{"compound": "AgPd4O8", "space_group": "C2/m", "method": "DFT (r2SCAN)", "minimum interatomic distance [angstrom]": 2.013}
{"compound": "Pt2Ta", "space_group": "Immm", "system": "neutral H interstitial, supercell of 27 atoms", "method": "DFT (r2SCAN)", "maximum displacement of a host atom from its unrelaxed position [angstrom]": 0.051}
{"compound": "beta-TaBiO4", "system": "Mg-on-Bi substitution (site 1 of 2), substituted fraction x = 1/4", "method": "TASK", "M_tot per cell [μ_B]": 1, "highest spin magnetic moment among all atomic sites [μ_B]": 0.224}
{"compound": "Ga4Zn3PtCa2", "space_group": "P-4m2", "system": "Zr-on-Ca substitution, substituted fraction x = 1/8", "method": "DFT (r2SCAN)", "remark": "doubtful", "substitution energy E_sub [eV]": 0.77}
{"compound": "NiRuSc2", "space_group": "Fm-3m", "system": "neutral antisite Ni on the Ru sublattice, vs. pure elements, 32 atoms/cell", "method": "DFT (r2SCAN)", "formation enthalpy [eV]": 0.47}
{"compound": "CoFe3Ta2", "space_group": "R-3m", "system": "neutral antisite Ta on the Fe sublattice, supercell of 24 atoms", "method": "hybrid DFT (HSE06)", "average DOS within approximately ±0.4 eV of the Fermi level [states/eV per atom]": 0.552, "spin polarization around the Fermi energy [%]": 46.88, "M_tot per cell [μ_B]": 38.66, "highest spin magnetic moment among all atomic sites [μ_B]": 3.100}
{"compound": "V3Co", "space_group": "Pm-3n", "system": "Pt substituting for Co, 1 in 8", "method": "HSEsol", "average DOS within approximately ±0.4 eV of the Fermi level [states/eV per atom]": 0.606}
{"compound": "Li2O", "space_group": "P42/mnm", "system": "(001) face, 9.2 Å thick layer", "method": "HISS", "calculated bandgap energy [eV]": 5.11, "experiment": "bulk Li2O (Fm-3m): band gap 8.0 eV"}